Compound  Space group  Theory  Volume [Å3/atom]  experiment
monoclinic platinum selenide Pt5Se4  P2_1/c  PET-MAD-S 1.6 (machine-learned potential)  19  volume = 18.35 Å³/atom (diffraction)
tetragonal ordered Ge0.5Si0.5O2  I4_1md  GGA-PBEsol  9  -